I2 Pb2 Se1 [R-3m]; HSE06+D3; ΔE_f -0.64 eV per atom
LaTaO₄ (lanthanum tantalate) [Cmc2₁], neutral O vacancy, O-rich conditions; r²SCAN; defect formation enthalpy ΔH_f 6.47 eV
Ag₂GeO₃ (silver metagermanate) [Cmc2₁]; HSE06; calculated smallest direct gap 1.52 eV; calculated band gap with SOC 1.13 eV [experiment: Ag2GeO3 (phase not stated): band gap 1.8 eV]
Lu1 Nb4 Se8 [P6₃/mmc]; r2SCAN+rVV10; cell volume per atom 22.3 Å^3/atom
Hf12TlGe4C6Bi [P-6]; r²SCAN; calculated band-gap energy 0.00 eV
N2 Re3 V1 [P-6m2]; HSE06; calculated band-gap energy 0.00 eV
LiNi7Mo8O32 [C2]; r²SCAN; density 5.63 g/cc; energy relative to competing phases 13 meV/atom; cohesive energy E_c 5.39 eV per atom; DOS(E_F) 0.22 per eV per atom
Cs16Li16Co7O28(BO3)F [P1]; r2SCAN+U; elastic shear modulus 18 GPa; Young's modulus of elasticity 48 GPa
Ba1 Pd1 S2 [Cmcm], neutral S vacancy; r²SCAN; change in net spin moment caused by a single vacancy 0.00 Bohr magnetons
Pt2SnSb [P-6m2]; r²SCAN; ΔE_f -0.53 eV per atom
MgHfPd2Cd [C2/m]; r²SCAN; ΔE_f -0.59 eV per atom
Sr2ScAsO6 [Fm-3m]; HSE06; calculated band-gap energy 5.22 eV
Ca2ZrTe4 [Pbam]; r2SCAN+rVV10; density 5.02 g/cc; cohesive energy E_c 4.37 eV per atom
Co1 Fe4 (118) [I4/mmm]; r²SCAN; workfunction 4.01 eV
K4 Nb20 O55 W1 [P4/m]; r²SCAN; ΔE_f -2.78 eV per atom
Pd1 Rb2 S1 [Cmcm]; HSE06; calculated band-gap energy 1.20 eV
GaAl2GeSiAs3 [R3m]; r²SCAN; ΔE_f -0.41 eV per atom
Al3 Ge2 Pt6 Si1 (100) [P2₁]; BEEF-vdW, on RPBE's structures; adsorption energy ΔE_H calculated with the BEEF-vdW functional -0.16 eV; BEEF-vdW-computed energy of adsorption for CO -0.65 eV; difference in adsorption energies (H minus CO) at the BEEF-vdW level 0.48 eV
Ag2 Bi1 Y5 [I4/mcm]; r²SCAN; ΔE_f -0.44 eV per atom
Bi1 Sn2 Sr1 (221) [P4/mmm]; r2SCAN+rVV10; specific surface energy 0.56 J/m^2
Os3 Th4 (321) [I-43d]; r²SCAN; specific surface energy 1.29 J/m^2
Ba1 Ca1 H4 [P-1]; DD-RSH-CAM with spin-orbit coupling; calculated lowest direct band-to-band transition energy minus band gap in DD-RSH-CAM 0.59 eV
Hf16 Mg15 N32 Zr1 (100) [P-4m2]; r²SCAN; specific surface energy 1.40 J/m^2
In₂Se₃ (diindium triselenide) [P2₁/c]; r2SCAN+rVV10; elastic shear modulus 14 GPa; Young's modulus of elasticity 35 GPa
Cu1 F1 S1 Sr1 [P4/nmm]; HSE06; calculated smallest direct gap 2.89 eV [experiment: band gap 3.1 eV]
MnWO₄ (manganese(II) tungstate) [C2/m]; r2SCAN+U; net magnetic moment μ 0.00 μB per atom
Cs3Ba2Ca8Ge4As2 [I4/mmm]; r2SCAN+rVV10; elastic shear modulus 14 GPa; Young's modulus of elasticity 33 GPa
Nd2NiIn [Cmcm], (170) surface, no spin; PBEsol; specific surface energy 0.99 J/m^2
delafossite copper(I) aluminate [R-3m]; r2SCANh; cell volume per atom 9.8 Å^3/atom [experiment: volume 10.04 Å³/atom (diffraction)]
Mn6In2O9 [P-31m]; r2SCAN+U; net magnetic moment μ 0.00 μB per atom
B2 nickel monoaluminide; r²SCAN; elastic shear modulus 85 GPa; Young's modulus of elasticity 220 GPa [experiment: shear modulus 71.5 GPa (B2, 298 K), Young's modulus 188 GPa (polycrystal, 298 K)]
(SF6)(F2) [C2/m], (11-1) surface; r2SCAN+rVV10; valence band maximum below the vacuum level 9.69 eV